Zn2Sn2C3 (zinc tin carbide) (No. 160) / revTPSS / density of electronic states g(E) within roughly 0.2 eV on either side of the Fermi level: 0.143 states/eV per atom
Nb5N6 (P63/mcm), -1.6% biaxial strain in the (10-10) plane / PBE / density of electronic states g(E) within roughly 0.4 eV on either side of the Fermi level: 0.286 states/eV per atom / mean in-plane stress σ∥ (positive = tensile): -9.051 GPa
In6WO12 (R-3), +1% uniaxial strain along [11-20] / PBEsol / calculated bandgap: 2.08 eV
Sn2SbPCl2, sheet, on the lattice of Sn2AsPCl2 / PBEsol (remark: doubtful) / me*: 0.32 m0
FeSi-type OsSi (No. 198) / r2SCAN / lowest q = 0 optical phonon frequency ν_opt (minus sign if imaginary): 123.7 cm-1
AgReS4 (silver rhenium sulfide) (No. 141) / HSE06@PBE / calculated lowest direct band-gap energy E_dir: 2.033 eV
Cd4Hg2SeTe5 (No. 156), ε_biax = +1.2% in the (0001) plane / PBEsol / energy relative to the unstrained structure: 2.031 meV/atom / mean in-plane stress σ∥ (positive = tensile): 0.868 GPa
TiTaCo2 intermetallic (No. 123) / SevenNet-0 (machine-learned potential) / mean atomic volume: 13.6 Å3/atom
Sb4CoNi3O12 (P-1) / PBE+U / a: 5.443 angstrom / b: 5.629 angstrom / c-axis length: 7.784 angstrom
SiSn (No. 225), ε_biax = +0.75% in the (001) plane / PBE / lowest q = 0 optical phonon frequency ν_opt (minus sign if imaginary): 169.7 cm-1
α-TiO, ε_biax = -3% in the (001) plane / GFN1-xTB (tight binding) (remark: doubtful: it relaxed to a cell whose proportions differ from the given one's by over 8%) / mean atomic volume: 10.5 Å3/atom [expt.: unstrained TiO (C2/m): volume = 10.80 Å³/atom (diffraction)]
MgZnO2 (magnesium zinc oxide) (No. 5) / PBEsol / mean atomic volume: 9.5 Å3/atom
Zn3CdF8 (zinc cadmium fluoride) (No. 221) / r2SCAN / calculated bandgap: 3.72 eV
CoNi3SiGe3 (No. 6), under +2.25% shear between [100] and [010] / PBEsol / density of electronic states g(E) within roughly 0.2 eV on either side of the Fermi level: 0.302 states/eV per atom / energy relative to the unstrained structure: 2.623 meV/atom / shearing stress: 2.953 GPa
RbFePBr (No. 9) / PBE (remark: doubtful) / bulk modulus: 17 GPa
YSc2GaN4 (yttrium scandium gallium nitride) (No. 12) / PBE0 / calculated lowest direct band-gap energy E_dir: 2.917 eV
Mn7Co intermetallic (No. 229) / PBE (remark: doubtful) / enthalpy of formation: 0.10 eV atom⁻¹
NaCuBr2 (sodium copper bromide) (No. 166) / PBEsol / mean atomic volume: 21.8 Å3/atom
TiBiSc2O6 (titanium bismuth scandium oxide) (No. 146) / PBEsol / maximum spin magnetic moment on a single atom: 0.295 Bohr magnetons
Hf2SnGeO8 (Immm) / PBEsol / total (electronic + ionic) dielectric constant: 18.8
Ge2SeSO6 (No. 6) / SCAN / me*: 0.74 m0
ZrTa3Nb4N8 (zirconium tantalum niobium nitride) (No. 156), at p = 3 GPa / MACE-MPA-0 (machine-learned potential) / mean atomic volume: 10.9 Å3/atom
TiMg (P4/mmm) / PBE / enthalpy of formation: 0.21 eV atom⁻¹
Cu3O2Se (P-6m2), at 5 GPa / PBEsol / volume change: -4.031 %
InCu2Sb (indium copper antimonide) (No. 187) / PBE / mean atomic volume: 19.4 Å3/atom
double perovskite Sr2AlTaO6 (No. 225) / MACE-MPA-0 (machine-learned potential) / mean atomic volume: 12.1 Å3/atom
CdMnSeTe (No. 156) / MACE-MPA-0 (machine-learned potential) (remark: without LO-TO splitting) / maximum zone-center phonon frequency (no LO-TO splitting): 204 cm-1
Pd2Cu2InSnBi2 (No. 156), under +2.25% shear between [1-100] and [0001] / r2SCAN / mean nearest-neighbour distance: 2.677 angstrom / distance from bismuth to the closest atom in its first coordination shell: 2.737 angstrom / distance from Bi to its farthest first-shell neighbor: 2.853 angstrom
Sb2SeTe2, atomically thin sheet, biaxially strained in plane by +1.5% / LDA (remark: doubtful) / calculated lowest direct band-gap energy E_dir: 0.943 eV
Ta2Nb4CN2 (No. 5), -0.5% [001] uniaxial strain / PET-OMat-S (machine-learned potential) / mean atomic volume: 13.8 Å3/atom
SnPtS4 (tin platinum sulfide), atomically thin sheet / PBEsol / conduction band minimum below the vacuum level: 4.89 eV
PtTe (R-3m) / PW91 / calculated bandgap: 0.00 eV [expt.: band gap = 0 eV (a metal, no gap)]